First-principles data

At the DFT (PBEsol) level, ordered Cd₀.₅Zn₀.₅S₀.₅Se₀.₅ [P3m1] ((0001) plane strained biaxially by -1%) shows a cell parameter a of 3.976 angstrom, a unit-cell edge length c of 20.34 angstrom, a calculated density of 5.168 g/cm^3, a ⟨d_NN⟩ of 2.443 angstrom, a smallest first-neighbour distance of zinc of 2.324 angstrom and a longest Zn–X distance (X = first-shell neighbor) of 2.432 angstrom. According to DFT (PBEsol), ZrTaSiGe [Pmm2] ((010) plane strained biaxially by -1%) has a cell parameter a of 3.687 angstrom, a b-axis length of 7.717 angstrom, a unit-cell edge length c of 4.725 angstrom, a calculated density of 9.210 g/cm^3, a ⟨d_NN⟩ of 2.652 angstrom and a smallest first-neighbour distance of zirconium of 2.710 angstrom. At the DFT (PBE) level, indium(II) telluride-II (4.5 GPa) shows a cell parameter a of 6.101 angstrom, a calculated density of 7.091 g/cm^3, a ⟨d_NN⟩ of 3.050 angstrom, a smallest first-neighbour distance of tellurium of 3.050 angstrom, a longest Te–X distance (X = first-shell neighbor) of 3.050 angstrom and a relative volume change of -8.612 %. As measured, InTe (Fm-3m) at ambient pressure has a = 6.16 Å (diffraction). As measured, InTe (tetragonal, I4/mcm) at ambient pressure has a density of 6.29 g/cm³. At the r2SCAN meta-GGA level, MgZn₂Te₃ [P3m1] ((112̄0) plane strained biaxially by -0.8%) shows a cell parameter a of 4.373 angstrom, a unit-cell edge length c of 21.54 angstrom, a calculated density of 4.970 g/cm^3, a ⟨d_NN⟩ of 2.659 angstrom, a smallest first-neighbour distance of magnesium of 2.731 angstrom and a longest Mg–X distance (X = first-shell neighbor) of 2.788 angstrom. According to PBE+U, Cu6MnO8 [Fm-3m] has a cell parameter a of 9.179 angstrom. According to DFT (PBEsol), simple cubic elemental antimony has a cell parameter a of 3.063 angstrom, a calculated density of 7.035 g/cm^3, a ⟨d_NN⟩ of 3.063 angstrom and a shortest interatomic distance involving Sb of 3.063 angstrom. When Sb (Pm-3m) is measured, a = 3.16 Å (diffraction). When Sb (rhombic) is measured, the density is 6.62 g/cm³. At the r²SCAN+D3(BJ) level, demicheleite-(Br) (bismuth thiobromide) [Pnma] (uniaxial strain ∥ [010]: +2.4%) shows a cell parameter a of 8.219 angstrom, a b-axis length of 4.157 angstrom, a unit-cell edge length c of 9.703 angstrom, a calculated density of 6.431 g/cm^3, a ⟨d_NN⟩ of 2.743 angstrom and a smallest first-neighbour distance of sulfur of 2.598 angstrom. In experiments on BiSBr (Pnma), a = 8.02, b = 4.01, c = 9.7 Å (diffraction, on the paper's own axes). In experiments on unstrained BiSBr (Pnma), the density is 6.83 g/cm³ (298 K, X-ray). At the DFT (PBE) level, SrMgVO₄ [I4mm] shows a cell parameter a of 3.752 angstrom, a unit-cell edge length c of 12.13 angstrom, a calculated density of 4.413 g/cm^3, a ⟨d_NN⟩ of 1.970 angstrom, a smallest first-neighbour distance of oxygen of 1.847 angstrom and a longest O–X distance (X = first-shell neighbor) of 2.009 angstrom. According to DFT (PBEsol), Li₂MnTa₃O₈ [R3m] (uniaxial strain ∥ [0001]: +3%) has a cell parameter a of 5.904 angstrom, a unit-cell edge length c of 15.98 angstrom, a calculated density of 7.638 g/cm^3, a ⟨d_NN⟩ of 2.009 angstrom, a smallest first-neighbour distance of tantalum of 2.025 angstrom and a longest Ta–X distance (X = first-shell neighbor) of 2.140 angstrom. According to DFT (PBE), InAl3Sb4 [Pmm2] has a cell parameter a of 4.472 angstrom, a b-axis length of 8.948 angstrom, a unit-cell edge length c of 6.328 angstrom, a calculated density of 4.477 g/cm^3 and a ⟨d_NN⟩ of 2.716 angstrom. According to DFT (PBEsol), β-tritin tetranitride ((0001) plane strained biaxially by +1%) has a cell parameter a of 8.920 angstrom, a unit-cell edge length c of 3.418 angstrom, a calculated density of 5.812 g/cm^3, a ⟨d_NN⟩ of 2.038 angstrom, a smallest first-neighbour distance of tin of 2.037 angstrom and a longest Sn–X distance (X = first-shell neighbor) of 2.069 angstrom. Experiment gives unstrained Sn3N4 (γ, spinel, Fd-3m) a density of 7.42 g/cm³. According to DFT-LDA, BaPbZr₂O₆ [Pmm2] has a cell parameter a of 4.129 angstrom, a b-axis length of 8.250 angstrom, a unit-cell edge length c of 4.164 angstrom, a calculated density of 7.291 g/cm^3, a ⟨d_NN⟩ of 2.163 angstrom and a smallest first-neighbour distance of oxygen of 2.001 angstrom.